Task: estimate the GW (G0W0@PBE) result for Hf3ZrO8 (P-4m2) (-3% biaxial strain in the (110) plane).
Answer: computed smallest valence-to-conduction band gap at the same k-point 5.771 eV

Q: What does rVV10 give for COSe (R3m) (ε_biax = +4.5% in the (10-10) plane, all other strains zero)?
A: The computed smallest valence-to-conduction band gap at the same k-point is 3.901 eV.

Task: estimate the evGW0@r2SCAN result for AuInSnTe4 (I-4) (constrained to the AgInSnTe4 lattice).
Answer: computed smallest valence-to-conduction band gap at the same k-point 0.904 eV

Q: What does GGA-PBEsol give for Y3Lu3Ta2O14 (C2)?
A: The computed smallest valence-to-conduction band gap at the same k-point is 3.559 eV.

Task: estimate the HSE06 result for HgMg4Se2Te3 (R3m).
Answer: computed smallest valence-to-conduction band gap at the same k-point 1.555 eV and hole effective mass (harmonic mean over directions) 0.303 mₑ

Q: What does PBE0 give for Pb2Ti4O9F2 (C2/m) ((010) in-plane biaxial strain of -1%)?
A: The computed smallest valence-to-conduction band gap at the same k-point is 4.775 eV.

Q: What does r2SCAN+D3(BJ) give for C22H2F10O2Se3 (P-1)?
A: The computed smallest valence-to-conduction band gap at the same k-point is 1.737 eV.

Q: What does B1WC give for Na4Y2ScInSe8 (C2/m)?
A: The computed smallest valence-to-conduction band gap at the same k-point is 1.355 eV.

Task: estimate the r2SCANh result for La4InGa3O12 (P-1).
Answer: computed smallest valence-to-conduction band gap at the same k-point 5.003 eV

Task: estimate the r²SCAN result for Ga4P3Bi (I-42m).
Answer: computed smallest valence-to-conduction band gap at the same k-point 0.873 eV

Task: estimate the evGW@r2SCAN result for La4Y3AlO12 (P-1) (ε_biax = +2.4% in the (100) plane, all other strains zero).
Answer: computed smallest valence-to-conduction band gap at the same k-point 7.973 eV

Task: estimate the HSE06 result for Be2STe (Pmc21).
Answer: computed smallest valence-to-conduction band gap at the same k-point 2.955 eV

Q: What does optB88-vdW give for HgZnO2 (R-3m) ((10-10) in-plane biaxial strain of -0.8%) (remark: doubtful: a label or description may not fit the structure that was computed)?
A: The computed smallest valence-to-conduction band gap at the same k-point is 0.972 eV.

Task: estimate the PBEsol+U result for CuAs3O8 (C2/m).
Answer: computed smallest valence-to-conduction band gap at the same k-point 0.456 eV

Q: What does HSE06 give for Ga5Al3P8 (Amm2) (-1% uniaxial strain along [001])?
A: The computed smallest valence-to-conduction band gap at the same k-point is 2.195 eV, the strain energy is 0.652 meV atom⁻¹ and the applied uniaxial stress (σ > 0 for tension) is -0.995 GPa.

Q: What does HSE06+D3 give for CAsF5N2OTe2 (P2_1/c)?
A: The computed smallest valence-to-conduction band gap at the same k-point is 2.329 eV.

Task: estimate the rev-vdW-DF2 result for ZrTiSnS6 (R3) ((0001) in-plane biaxial strain of +2%) (remark: doubtful: the gap is so narrow that the bands may be crossed or inverted).
Answer: computed smallest valence-to-conduction band gap at the same k-point 0.564 eV

Task: estimate the r2SCAN+rVV10 result for C4H5N3O2 (P1) (ε_[100] = +1.5%, uniaxial).
Answer: computed smallest valence-to-conduction band gap at the same k-point 2.317 eV

Q: What does HSE06 give for gurimite (barium orthovanadate)?
A: The computed smallest valence-to-conduction band gap at the same k-point is 5.622 eV and the hole effective mass (harmonic mean over directions) is 2.207 mₑ.
Experimentally, it has a band gap of 3.8 eV (powder, diffuse reflectance).

Task: estimate the sX-LDA result for C12H8O4S4 (C2221) (-1.2% biaxial strain in the (001) plane).
Answer: computed smallest valence-to-conduction band gap at the same k-point 2.050 eV

Task: estimate the LDA result for AgHS (Pmc2_1).
Answer: computed smallest valence-to-conduction band gap at the same k-point 1.436 eV

Task: estimate the HSE06+D3 result for C4H9N (P2_1/c).
Answer: computed smallest valence-to-conduction band gap at the same k-point 5.580 eV

Task: estimate the HSE06 result for Sr3In2O6 (I4/mmm) ((001) in-plane biaxial strain of -1.5%).
Answer: computed smallest valence-to-conduction band gap at the same k-point 3.381 eV

Q: What does DSH give for C32H16B2Co2O8 (P-1) (+2.4% uniaxial strain along [100])?
A: The computed smallest valence-to-conduction band gap at the same k-point is 4.350 eV.

Task: estimate the HSE06 result for Mg3Pb3Se2Te4 (P3m1).
Answer: computed smallest valence-to-conduction band gap at the same k-point 1.248 eV

Task: estimate the HSEsol result for stibivanite (Sb2VO5) (C2/c) (antiferromagnetic order between adjacent (001) planes).
Answer: computed smallest valence-to-conduction band gap at the same k-point 3.429 eV and maximum local spin moment 1.026 Bohr magnetons

Q: What does rVV10 give for C4H8I4Sn (P-42_1c) ((110) in-plane biaxial strain of +1%)?
A: The computed smallest valence-to-conduction band gap at the same k-point is 2.725 eV.

Task: estimate the SCAN0 result for Mg4HgS2Te3 (Cm) (constrained to the Cd4HgS2Te3 lattice).
Answer: computed smallest valence-to-conduction band gap at the same k-point 2.770 eV

Task: estimate the r²SCAN result for ScSeF (C2/m) (on the lattice of InSeF).
Answer: computed smallest valence-to-conduction band gap at the same k-point 2.716 eV

Q: What does r2SCAN+D3(BJ) give for C4H20Cl6Ir2O6 (P-1) (at 4 GPa)?
A: The computed smallest valence-to-conduction band gap at the same k-point is 2.560 eV.

Task: estimate the GGA-PBEsol result for alpha-dimagnesium tricarbide.
Answer: computed smallest valence-to-conduction band gap at the same k-point 2.596 eV

Task: estimate the PBE0@PBE result for Cd3Zn3SeTe5 (P3m1).
Answer: computed smallest valence-to-conduction band gap at the same k-point 1.670 eV